Computed values

[LDA] SnGe (I-4m2), +0.8% biaxial strain in the (001) plane: density of states within about 0.2 eV of the Fermi level = 0.125 states/eV per atom
[PET-OMat-S (machine-learned potential)] zirconium monosilicide (Fm-3m): formation energy = -0.70 eV/atom [experiment: ZrSi (FeB type, Pnma): formation enthalpy -37 kcal/mol (298 K)]
[r²SCAN] CsGeFI2 (Pm): theoretical smallest direct gap = 1.108 eV
[PBEsol+U] Sr2HfSnO6 (I4/m): theoretical band gap = 4.06 eV
[r²SCAN] AlNO4 (P3_121), [0001], [1-100] shear strain component = +3%: theoretical smallest direct gap = 6.460 eV
[PBEsol] SnWO5 (Pmm2) (remark: doubtful: the gap is so narrow that the bands may be inverted): hole mass (harmonic mean over directions) = 2.481 m_e
[PBE] ordered Ca0.5Sr0.5TiO3 (P4mm), (001) biaxial strain, ε = +3%: theoretical smallest direct gap = 2.224 eV
[PW91] AgP2BiS6, 2D sheet, constrained to the AgP2BiSe6 lattice (remark: doubtful: a control may not isolate what it is meant to, or may not be quite as described): ionization potential = 6.62 eV
[PBE] ZnLiAl (P4mm), constrained to the ZnGaAl lattice: density of states within about 0.2 eV of the Fermi level = 0.375 states/eV per atom, mean Fermi velocity = 9.140 10⁵ m/s
[r2SCAN+D3(BJ)] BeZnSeTe (P3m1), (0001) biaxial strain, ε = -1.5%: theoretical smallest direct gap = 1.860 eV
[PBE] hexagonal cadmium(II) telluride, (0001) biaxial strain, ε = +2% (remark: without LO-TO splitting): highest zone-center phonon = 134 cm-1 [experiment: unstrained CdTe (F-43m): highest zone-centre phonon 141 cm⁻¹ (Raman scattering)]
[HSE06@PBE] In3GaO6 (R3): theoretical band gap = 2.68 eV
[PBE+D3(BJ)] ZrPbSe4 (P-3m1): formation energy = -0.68 eV/atom
[PBE+D3(BJ)] PtMo2ReS8 (P3m1): density = 6.634 g/cm³, mean distance to the nearest neighbour = 2.407 Å, lattice constant a = 3.189 Å, lattice constant c = 23.58 Å, mean distance from the Pt site to its 6 nearest neighbours = 2.430 Å
[PBE] Sn4Ge2SeTe5 (P3m1), +3% biaxial strain in the (0001) plane (remark: doubtful): electron effective mass = 0.19 m_e
[PET-OMAD-S (machine-learned potential)] WNb2 (P-3m1), (0001) biaxial strain, ε = +0.5%: volume = 16.9 Å³/atom
[PBEsol] ordered SnS0.5Se1.5, 2D sheet: electron affinity = 5.35 eV
[PBE+U] TlNiGaF6 (P-31c): formation energy = -2.44 eV/atom
[PBE] IrCo2 (I4/mcm): volume = 13.6 Å³/atom
[PBEsol] La2NiSiS6 (P4/mmm), P = 10 GPa: volume = 17.1 Å³/atom
[PET-OMat-S (machine-learned potential)] zinc silicon nitride (R3m): formation energy = -0.53 eV/atom
[PET-MAD-S 1.6+D3(BJ) (machine-learned potential)] In2GaAl2P5 (R3m), -0.5% biaxial strain in the (10-10) plane: energy relative to the unstrained cell = 0.472 meV/atom, mean in-plane stress, positive in tension = -0.709 GPa
[revPBE] RuNiGa2 (P4/mmm), [100], [001] shear strain component = +3%: theoretical band gap = 0.00 eV
[PBE] InGaTe2 (I222), -1% uniaxial strain along [100]: volume = 30.8 Å³/atom